Mo₃SnS₇Te (P3m1, trigonal) was studied in HSE06+D3(BJ), where its cell volume per atom equals 18.4 A^3/atom.

SeO₂ (Fdd2, orthorhombic) was studied in r2SCAN, where its cell volume per atom equals 14.2 A^3/atom. In experiments on SeO2 (P42/mbc), the volume is 14.65 Å³/atom (173 K, diffraction).

CaSnO₃ (Imma, orthorhombic) was studied in r2SCAN, where its cell volume per atom equals 12.6 A^3/atom. In the lab, CaSnO3 (Pm-3m) shows a volume of 10.97 Å³/atom (diffraction).

ZrTi3Zn4 (P4mm) was studied in PET-MAD-S 1.6 (machine-learned potential), where its cell volume per atom equals 16.3 A^3/atom.